Simulation summary

## MgZnO₂ (I4₁/amd)
DFT-HSE06 results
theoretical energy band gap: 3.76 eV
experiment: MgZnO2 (alloy, P63mc): band gap 4.5 eV (film)

## BaLu₂O₄ (Cmcm)
DFT-r2SCAN results
theoretical energy band gap: 3.22 eV